* InB5N6 in P-6m2: HSEsol calculated Eg 0.00 eV
* monoclinic LaYNb₂O₈ in #3, -0.75% (100) biaxial strain: r2SCAN meta-GGA mean atomic volume 12.9 Å3/atom
* fluorite HfO₂: GGA-PBE calculated lowest direct band-gap energy E_dir 3.829 eV [expt.: HfO2 (phase not stated): smallest direct gap = 5.9 eV]
* tetragonal ZrNbC₂ in #123: GGA-PBE density 7.148 g cm⁻³, mean nearest-neighbor separation 2.285 angstrom, unit cell dimension a 3.252 angstrom, lattice constant c 4.571 angstrom, average Zr-site bond length (6 nearest neighbors) 2.295 angstrom
* trigonal Hf₂SSe₂Te in #156, ordering with P3m1 symmetry, 30% of pairs unlike: PET-OMAD-S (machine-learned potential) (remark: doubtful: it includes the strain energy of another functional's geometry) total energy with respect to the P3m1 configuration with 20% unlike-atom pairs -2.092 meV per atom
* monoclinic W₃MoTe₈ in #6, at p = 0.5 GPa: PBE+D3(BJ) unit cell dimension a 6.274 angstrom, cell length b 3.483 angstrom, lattice constant c 13.36 angstrom, density 9.487 g cm⁻³, mean nearest-neighbor separation 2.739 angstrom, smallest first-neighbour distance of tellurium 2.702 angstrom
* Janus SnSSe in P3m1: HSE06@PBE calculated Eg 1.40 eV [expt.: SnSSe (alloy, P-3m1): band gap = 1.59 eV (nanostructure, diffuse reflectance)]
* tetragonal Pb₂ZrTiO₆ in #123: r2SCAN meta-GGA enthalpy of formation -2.62 eV per atom
* orthorhombic Fe₂CuNi₅ in #47: SevenNet-0 (machine-learned potential) GH 51.34 GPa, isotropic Young's modulus in the Voigt–Reuss–Hill (VRH) scheme 139.7 GPa, Poisson's ratio (Hill) 0.360, polycrystalline longitudinal sound velocity 5.194 km s⁻¹, transverse sound velocity vt of the polycrystalline aggregate 2.429 km s⁻¹, Debye temperature from elastic constants 364.1 K
* orthorhombic MgSn₂O₅ in #63, uniaxial [010] strain of -1%: MACE-MPA-0+D3(BJ) (machine-learned potential) strain energy Es 0.775 meV per atom, uniaxial stress σ (positive in tension) -1.886 GPa
* orthorhombic SnSiO₄ in #51: rigid-ion Morse (force field) GH 22.04 GPa, isotropic Young's modulus in the Voigt–Reuss–Hill (VRH) scheme 61.49 GPa, Poisson's ratio (Hill) 0.395, polycrystalline longitudinal sound velocity 6.971 km s⁻¹, transverse sound velocity vt of the polycrystalline aggregate 2.909 km s⁻¹, Debye temperature from elastic constants 347.6 K
* tetragonal HgCaSTe in #123, at p = 1.5 GPa: GGA-PBE unit cell dimension a 4.082 angstrom, lattice constant c 6.383 angstrom, density 6.250 g cm⁻³, mean nearest-neighbor separation 2.887 angstrom, average Ca-site bond length (6 nearest neighbors) 2.988 angstrom
* B2 CoGa in Pm-3m: LAK mean atomic volume 12.0 Å3/atom [expt.: volume = 11.98 Å³/atom (diffraction)]
* alpha-Sn in Fd-3m: DFT-LDA near-Fermi-level density of states (DOS, window half-width ≈ 0.2 eV) 0.029 states/eV per atom, GH 27.53 GPa, isotropic Young's modulus in the Voigt–Reuss–Hill (VRH) scheme 68.77 GPa, C11 72.20 GPa, C12 32.48 GPa, C44 34.25 GPa [expt.: C11 = 69.1 GPa (α (diamond cubic)), C12 = 29.3 GPa (gray tin, 300 K), C44 = 36 GPa (gray tin (α), single crystal); Sn (I41/amd): shear modulus = 20.8 GPa (polycrystal, rolled), Young's modulus = 55 GPa (polycrystal, rolled)]
* cubic CaIn in #221, +2% strain along the [111] axis, no transverse cell relaxation: r2SCAN meta-GGA near-Fermi-level density of states (DOS, window half-width ≈ 0.2 eV) 0.450 states/eV per atom, mean Fermi velocity ⟨vF⟩ 9.594 10⁵ m/s, strain energy Es 2.760 meV per atom, uniaxial stress σ (positive in tension) 1.602 GPa
* Zr₂TiSe₆, ultrathin sheet: GGA-PBE E_vac − E_VBM 5.53 eV